Calculated properties

PBEsol+D3(BJ) predicts that Cs2SrCdCl6 (#225) has a calculated energy band gap of 4.3 eV. DD-r2SCANH predicts that CsYS2 (#166) has a calculated energy band gap of 3.7 eV. r2SCAN gives BaMg2As2 (I4/mmm) (on the lattice of BaMg2P2) a mean NN distance of 2.797 Å and an average of the 4 shortest interatomic distances from the As site of 2.623 Å. r2SCAN gives RbCd4P2As (R-3m) (+1% biaxial strain in the (0001) plane) a frequency of the lowest Γ-point optical mode (negative values denote imaginary frequencies) of 36.14 cm-1. In the lab, Co4N (Pm-3m) shows an ordered moment of 1.75 μB (film, for Co, 17 K, polarised neutron reflectivity at 0.5 T). PBEsol predicts that Co4N (Pm-3m) has a density of electronic states g(E) within roughly 0.2 eV on either side of the Fermi level of 1.323 states/eV per atom, an electron spin polarization in an energy window around EF of -78.96 % and a maximum site-projected spin moment of 1.926 μB. LDA predicts that Ti5S2Se6Te2 (#156) has a density of electronic states g(E) within roughly 0.4 eV on either side of the Fermi level of 0.504 states/eV per atom. PBEsol predicts that ZrSc3In2Al2 (#107) has a ΔEf of -0.5 eV/atom. MACE-MPA-0+D3(BJ) (machine-learned potential) predicts that Cd6SeTe5 (#146) has a bulk modulus K of 39 GPa. r2SCAN gives CaLaNiCu (#38) a frequency of the lowest Γ-point optical mode (negative values denote imaginary frequencies) of 79.80 cm-1. MACE-MPA-0 (machine-learned potential) predicts that CoNi7 (#65) has a shear modulus (VRH average) of 101.5 GPa, a Hill Young's modulus EH of 263.7 GPa, an ω_max(Γ) of the simulation cell of 283.4 cm-1, a Voigt-Reuss-Hill Poisson ratio ν_VRH of 0.298, a polycrystalline longitudinal sound velocity of 6.296 km/s and a polycrystalline transverse sound velocity of 3.375 km/s. HSEsol gives CaYAu2Zn2 (#12) a calculated energy band gap of 0.0 eV. PET-OMAD-S (machine-learned potential) predicts that Y2NBi (#129) has a frequency of the lowest Γ-point optical mode (negative values denote imaginary frequencies) of 50.42 cm-1. RPA@r2SCAN gives Sr2AlNbO6 (#87) (remark: doubtful: it includes the strain energy of another functional's geometry) a ΔEf of -3.3 eV/atom. r2SCAN gives NbAu (P4/mmm) a frequency of the lowest Γ-point optical mode (negative values denote imaginary frequencies) of 128.9 cm-1. PET-OMat-S+D3(BJ) (machine-learned potential) predicts that Ga2TeS (R3m) (at 1 GPa) has an average volume per atom of 25 Å3/atom. PBEsol predicts that Y3Bi5O4 (#5) (in the Y3Sc5O4 lattice) has a density of electronic states g(E) within roughly 0.4 eV on either side of the Fermi level of 0.248 states/eV per atom. PBEsol predicts that RuO2 (P42/mnm) (-1.5% biaxial strain in the (110) plane) has a density of electronic states g(E) within roughly 0.2 eV on either side of the Fermi level of 0.592 states/eV per atom, a strain energy of 10.61 meV/atom and an average in-plane normal stress (+ tensile, − compressive) of -11.34 GPa. HSE06 predicts that hcp Co (remark: doubtful: it relaxed to a cell whose proportions differ from the given one's by over 8%; without LO-TO splitting) has a highest phonon wavenumber at q = 0 (without LO–TO splitting) of 259 cm-1. r2SCAN gives AuInTe4 (#12) ((001) plane strained biaxially by +3%, remaining dimensions unchanged) a frequency of the lowest Γ-point optical mode (negative values denote imaginary frequencies) of 27.59 cm-1. r2SCAN predicts that Cu3Sc2AlO6 (#12) has an average volume per atom of 12 Å3/atom. r2SCAN+D3(BJ)-ATM predicts that Pt4Au (#166) has a density of electronic states g(E) within roughly 0.2 eV on either side of the Fermi level of 1.370 states/eV per atom. LDA predicts that Sc2N (#141) has an average volume per atom of 15 Å3/atom. LDA predicts that Ge3Si5 (#160) has a calculated energy band gap of 0.4 eV. optB88-vdW gives CsPbIrH6 (#156) a hole conductivity effective mass (directional harmonic mean) of 3.595 m₀.